Simulation summary

HSE06 run on LaDyTi2O5S2 (space group C2/m) (remark: 4f levels left out) finished: theoretical E_g (direct) = 2.01 eV, bandgap calculated with spin–orbit coupling (SOC) = 1.96 eV
r2SCAN+U run on Li1 Ni1 O2 (space group C2/m) finished: theoretical E_g (direct) = 1.01 eV; vs lab value: Li1 Ni1 O2 (R-3m): band gap 0.4 eV (powder)
HSE06 run on AgAuSb2Te4 (space group C2/c) finished: theoretical E_g (direct) = 1.25 eV
HSE06 run on ZnSn2O5 (space group Pmn21) finished: theoretical E_g (direct) = 3.00 eV, density ρ = 6.66 g/cm3, energy relative to competing phases = 18 meV/atom
HSE06 run on Br1 H1 Mg1 (space group R-3m) finished: theoretical E_g (direct) = 5.10 eV
HSE06 run on Be1 C1 F1 Sc1 (space group R-3m) finished: theoretical E_g (direct) = 3.10 eV
HSE06 run on GeSi3C4 (space group P-4m2) finished: theoretical E_g (direct) = 2.33 eV, bandgap calculated with spin–orbit coupling (SOC) = 2.23 eV
HSE06 run on Bi4 Mg2 O15 Pb1 Ti3 (space group P1) finished: theoretical E_g (direct) = 3.95 eV, bandgap calculated with spin–orbit coupling (SOC) = 3.19 eV, density ρ = 7.13 g/cm3, energy relative to competing phases = 18 meV/atom
HSE06 run on Cr1 F6 Li1 Tl2 (space group Fm-3m) finished: theoretical E_g (direct) = 4.61 eV, density ρ = 6.72 g/cm3, energy relative to competing phases = 20 meV/atom
HSE06 run on Mg1 Rb6 Sn6 Tl6 (space group R-3) finished: theoretical E_g (direct) = 0.95 eV, bandgap calculated with spin–orbit coupling (SOC) = 0.69 eV
HSE06 run on As5 Sn2 (space group C2/m) finished: theoretical E_g (direct) = 0.59 eV
r2SCAN run on TiSnF6 (space group C2) finished: theoretical E_g (direct) = 3.16 eV
HSE06 run on Bi1 Sb1 Se1 Te2 (space group R3m) finished: theoretical E_g (direct) = 0.79 eV
HSE06 run on As4 Ca4 Ga1 Li1 (space group P2_1) finished: theoretical E_g (direct) = 1.69 eV, density ρ = 3.67 g/cm3, energy relative to competing phases = 1 meV/atom
HSE06 run on As4 Cd1 Zn1 (space group F222) finished: theoretical E_g (direct) = 1.63 eV, bandgap calculated with spin–orbit coupling (SOC) = 1.13 eV
HSE06 run on Mo1 Se1 Te1 (space group P6_3mc) finished: theoretical E_g (direct) = 1.66 eV
HSE06 run on S1 Si1 (space group Pnma) finished: theoretical E_g (direct) = 1.39 eV
HSE06 run on K4ZrTe4 (space group P21/c) finished: theoretical E_g (direct) = 2.84 eV
HSEsol run on Au2 Lu2 Mg1 Se5 (space group P3m1) finished: theoretical E_g (direct) = 2.64 eV, bandgap calculated with spin–orbit coupling (SOC) = 2.27 eV, density ρ = 6.93 g/cm3, energy relative to competing phases = 64 meV/atom
HSE06 run on Ba3Zr2O7 (space group I4/mmm) finished: theoretical E_g (direct) = 4.87 eV, density ρ = 6.13 g/cm3, energy relative to competing phases = -1 meV/atom
HSE06 run on Be15 O16 Zn1 (space group P-4m2) finished: theoretical E_g (direct) = 4.94 eV
HSE06 run on Ba1 Fe1 N3 (space group Amm2) finished: theoretical E_g (direct) = 0.59 eV
HSE06+D3 run on (NF3)(CF4) (space group Pc) finished: theoretical E_g (direct) = 9.46 eV, density ρ = 1.85 g/cm3, energy relative to competing phases = 1 meV/atom
HSE06 run on Cs4 Hf1 Se4 (space group P-43n) finished: theoretical E_g (direct) = 3.70 eV
HSE06+D3 run on stannite Cu2CdSiTe4 (space group I-42m) finished: theoretical E_g (direct) = 1.48 eV, density ρ = 6.03 g/cm3, energy relative to competing phases = -12 meV/atom; vs lab value: density 5.8811 g/cm³ (tetragonal, calculated from X-ray cell)
HSE06 run on Pt2Sn2SeS (space group P21) finished: theoretical E_g (direct) = 1.04 eV
r2SCAN run on Li1 N3 Si2 (space group Cmc2_1) finished: theoretical E_g (direct) = 6.19 eV
HSE06 run on Ge3 In1 Te1 (space group P3m1) finished: theoretical E_g (direct) = 0.19 eV, bandgap calculated with spin–orbit coupling (SOC) = 0.00 eV
HSE06+D3 run on F4 S1 (space group P-42_1m) finished: theoretical E_g (direct) = 6.96 eV, density ρ = 2.11 g/cm3, energy relative to competing phases = 59 meV/atom
r2SCAN run on HgV2O6 (space group C2/m) finished: theoretical E_g (direct) = 2.80 eV
HSE06 run on Ba1 O9 Si3 Tl1 Y1 (space group P-1) finished: theoretical E_g (direct) = 5.33 eV, bandgap calculated with spin–orbit coupling (SOC) = 5.08 eV
HSE06 run on Mg2 Sb2 Te5 (space group P-3m1) finished: theoretical E_g (direct) = 0.77 eV